Calculated properties

compound, symmetry, system, theory, remark, result, observed
Mg2CdSnS4 (magnesium cadmium tin sulfide), R3m, -, PET-MAD-S 1.6 (machine-learned potential), -, B0 72 GPa, -
intermetallic Al8Cu3Ir, P422, -, PET-OMAD-S (machine-learned potential), -, average volume per atom 14.8 Å^3/atom, -
Be2Ta, P6/mmm, on the lattice of Be2Zr, DFT-PBEsol, -, computed band gap Eg 0.00 eV, -
AgAlO2, Pna21, -, DFT (r2SCAN), -, static relative permittivity 8.8, -
PtS2Cl6, P-1, P = 2 GPa, HSE06+D3(BJ), without LO-TO splitting, top zone-centre optical mode 530 1/cm, -
YPdAs, P63mc, -, mBEEF, -, heat of formation -1.34 eV per atom, -
Nb3Sb (niobium antimonide), Pm-3n, P = 2 GPa, DFT-PBEsol, -, electronic density of states near the Fermi level (within about 0.2 eV) 0.572 states/eV per atom; modulus of rigidity (Hill average) 94.03 GPa; Hill-averaged Young's modulus 243.4 GPa; single-crystal elastic constant C11 354.3 GPa; single-crystal elastic constant C12 118.6 GPa; single-crystal elastic constant C44 80.83 GPa, -
strontium aluminate, P2_1/m, -, vdW-DF, doubtful, directional harmonic mean hole mass ⟨1/mh*⟩⁻¹ 1.097 m0, -
Hf2GaSb3 (hafnium gallium antimonide), P-4m2, P = 3 GPa, vdW-DF3-opt2, -, computed band gap Eg 0.00 eV, -
Al2S2Se, I4_1md, -, DFT (LDA), -, computed band gap Eg 2.62 eV, -
Y2HfInN (yttrium hafnium indium nitride), P4/mmm, -, rev-vdW-DF2, -, heat of formation -1.00 eV per atom, -
CuPbSb (copper lead antimonide), P2_13, -, DFT-PBEsol, -, heat of formation 0.12 eV per atom, -
Li2SnSSe2, Imm2, -, TPSS, doubtful: it includes the strain energy of another functional's geometry, heat of formation -0.89 eV per atom, -
HgZn3SeTe3, R3m, at 3 GPa, Stillinger-Weber (force field), -, average volume per atom 26.7 Å^3/atom, -
NaBaAs (sodium barium arsenide), F-43m, -, DFT-PBEsol, -, heat of formation -0.83 eV per atom, -
HfW2SiC4, P3m1, -, hybrid DFT (HSE06), -, B0 219 GPa, -
ordered ZnGePSb0.5As0.5, P1, +2.4% (001) biaxial strain, DD-RSH-CAM+SOC, -, computed smallest direct gap 0.875 eV, -
spinel magnesium orthosilicate, -, uniaxial strain ε = -1.5% along [111], PET-MAD-S 1.6 (machine-learned potential), -, E_strain 2.160 meV/atom; uniaxial stress σ (positive in tension) -4.971 GPa, -
delta-tungsten carbide, -, -3% (11-20) biaxial strain, DFT (r2SCAN), -, average volume per atom 10.0 Å^3/atom, "unstrained WC (P-6m2): volume = 10.38 Å³/atom (300 K, diffraction)"
CaZnRuSi2 (calcium zinc ruthenium silicide), I-4m2, -, r²SCAN-L, -, electronic density of states near the Fermi level (within about 0.2 eV) 0.518 states/eV per atom, -
Bi12SnO20 (bismuth tin oxide), I23, -, MACE-MPA-0 (machine-learned potential), -, average volume per atom 17.0 Å^3/atom, -
ordered Mg0.2Hg0.8S0.8Se0.2, R3m, -1.6% (0001) biaxial strain, DFT (r2SCAN), -, ε⊥ (normal to the (0001) plane) 1.533 %, -
LiSrN, P42/mmc, -, PET-MAD-S 1.6 (machine-learned potential), -, heat of formation -0.65 eV per atom, -
ZrPt2O6 (zirconium platinum oxide), P-31m, -, BLYP, -, average electron effective mass 0.87 m0, -
Y3Sc2GaN6 (yttrium scandium gallium nitride), P4/mmm, -, PET-MAD-S 1.6 (machine-learned potential), without LO-TO splitting, top zone-centre optical mode 678 1/cm, -
Mg2La2Sb2N, I4/mmm, -, DFT (r2SCAN), -, electronic density of states near the Fermi level (within about 0.2 eV) 0.331 states/eV per atom, -
LiCd2GaS4 (lithium cadmium gallium sulfide), I-42m, +3% (001) biaxial strain, PET-OMat-S (machine-learned potential), -, lowest zone-center optical phonon frequency (negative if imaginary) 63.65 1/cm, -
3R-niobium diselenide, -, -, rVV10, -, average volume per atom 22.8 Å^3/atom, volume = 21.62 Å³/atom (diffraction)
intermetallic Mn3Sn, P4mm, -, DFT (LDA), -, electronic density of states near the Fermi level (within about 0.4 eV) 1.050 states/eV per atom; maximum spin magnetic moment on a single atom 1.940 Bohr magnetons, "Mn3Sn (phase not stated): ordered moment = 3 μB (for Mn, approximate, non-collinear 120 degree order)"
Ba2LiAuAs2, P-6m2, +2% biaxial strain in the (10-10) plane, DFT (r2SCAN), -, unit-cell parameter c 9.189 Å; volumetric mass density 6.169 g/cm^3; average nearest-neighbor distance 2.912 Å; minimum first-shell distance around As 2.618 Å; distance from arsenic to the furthest atom in its first coordination sphere 2.685 Å; ε⊥ (normal to the (10-10) plane) -1.064 %, -
Lu2PbI2, R-3m, -2.25% biaxial strain in the (0001) plane, HSE06+D3(BJ), doubtful: the gap is so narrow that the bands may be crossed or inverted, computed smallest direct gap 0.817 eV, -
Ce2O2S, P-3m1, -, MACE-MPA-0 (machine-learned potential), without LO-TO splitting, top zone-centre optical mode 338 1/cm, -